Simulation summary

Crystal  Space group  System  Functional  Remark  Result  lab value
HgZn3S4  R3m  -  B3LYP  -  theoretical maximum gap around the Fermi energy 1.679 eV; theoretical HOMO-LUMO gap 1.679 eV  -
indium sulfide (In<sub>2</sub>S<sub>3</sub>)  Pbam  phosphorus on the sulfur site (P<sub>S</sub>) (site 2 of 3), 1 in every 24 substituted  HSEsol  -  theoretical maximum gap around the Fermi energy 1.093 eV; theoretical HOMO-LUMO gap 1.093 eV; cell spin magnetic moment 1 Bohr magnetons; max. atomic spin moment m<sub>s</sub> 0.453 Bohr magnetons  undoped In2S3 (I41/amd): band gap = 2.12 eV (powder, optical characterisation)
ZnBa<sub>2</sub>NAs  P2<sub>1</sub>/m  -  HSE03  -  theoretical maximum gap around the Fermi energy 1.181 eV; theoretical HOMO-LUMO gap 1.181 eV  -
Ni<sub>3</sub>Ba<sub>2</sub>NaO<sub>6</sub>  Fmmm  neutral barium vacancy (V<sub>Ba</sub>) (8-fold site), supercell size: 24 atoms  HSE  doubtful: the cells may be in different spin or electronic states, so their differences needn't come from the stated change  theoretical maximum gap around the Fermi energy 0.598 eV; theoretical HOMO-LUMO gap 0.570 eV; max. atomic spin moment m<sub>s</sub> 0.776 Bohr magnetons  -
La2HfO5  C2/c  neutral Hf interstitial, 48-atom cell  CAM-B3LYP  -  theoretical maximum gap around the Fermi energy 3.678 eV; theoretical HOMO-LUMO gap 3.474 eV; cell spin magnetic moment 2 Bohr magnetons  -
LaAlGeO5  C2/c  neutral germanium vacancy (VGe), periodic cell with 48 atoms  HSE  -  theoretical maximum gap around the Fermi energy 5.605 eV; theoretical HOMO-LUMO gap 5.605 eV  -
RuCoSr<sub>3</sub>O<sub>6</sub>  R-3c  -  HSEsol  -  theoretical maximum gap around the Fermi energy 1.582 eV; theoretical HOMO-LUMO gap 1.582 eV; max. atomic spin moment m<sub>s</sub> 2.716 Bohr magnetons  -
Bi<sub>2</sub>Sr<sub>2</sub>O<sub>2</sub>Se<sub>3</sub>  C2/m  sulfur on the selenium site (S<sub>Se</sub>) (10-fold site), 1 in every 9 substituted  HSE  -  theoretical maximum gap around the Fermi energy 1.735 eV; theoretical HOMO-LUMO gap 1.735 eV  -
ZnCdMgSe<sub>3</sub>  P6<sub>3</sub>mc  -  GGA-PBEsol  -  theoretical maximum gap around the Fermi energy 1.020 eV; theoretical HOMO-LUMO gap 1.020 eV  -
K8CaSe9  P1  close pair  HSE  -  theoretical maximum gap around the Fermi energy 0.426 eV; theoretical HOMO-LUMO gap 0.000 eV  -
Cu<sub>2</sub>AuSbS<sub>4</sub>  I-42m  magnesium on the gold site (Mg<sub>Au</sub>), 1 in every 4 substituted  AM05  -  theoretical maximum gap around the Fermi energy 0.838 eV; theoretical HOMO-LUMO gap 0.000 eV  -
Mo<sub>4</sub>S<sub>2</sub>Se<sub>3</sub>Te<sub>3</sub>  P1  antimony on the tellurium site (Sb<sub>Te</sub>) (site 2 of 3), 1 in every 6 substituted  r2SCAN+D3(BJ)  -  theoretical maximum gap around the Fermi energy 0.535 eV; theoretical HOMO-LUMO gap 0.000 eV  -
Al5AsSb4  I-4  neutral Al-on-Sb antisite, 40-atom cell  MGGAC  -  theoretical maximum gap around the Fermi energy 1.510 eV; theoretical HOMO-LUMO gap 0.000 eV  -
ZnHgS<sub>2</sub>  R3m  neutral sulfur vacancy (V<sub>S</sub>) (next to 1 Hg and 3 Zn), supercell size: 28 atoms  HSE  -  theoretical maximum gap around the Fermi energy 1.857 eV; theoretical HOMO-LUMO gap 1.857 eV  -
Cr<sub>2</sub>CaSe<sub>4</sub>  P2/m  manganese on the chromium site (Mn<sub>Cr</sub>) (site 2 of 2), 1 in every 8 substituted  HSE  -  theoretical maximum gap around the Fermi energy 0.718 eV; theoretical HOMO-LUMO gap 0.000 eV; cell spin magnetic moment 25 Bohr magnetons; max. atomic spin moment m<sub>s</sub> 4.192 Bohr magnetons  -
TaVO<sub>4</sub>  I4<sub>1</sub>md  -  revM11  -  theoretical maximum gap around the Fermi energy 9.286 eV; theoretical HOMO-LUMO gap 9.286 eV; max. atomic spin moment m<sub>s</sub> 1.885 Bohr magnetons  -